Benchmark for C36H32O4 (P-1)

Volume. Calculations give 9.108 Å³/atom with rVV10. Measurements give 9.75 Å³/atom (293 K, diffraction).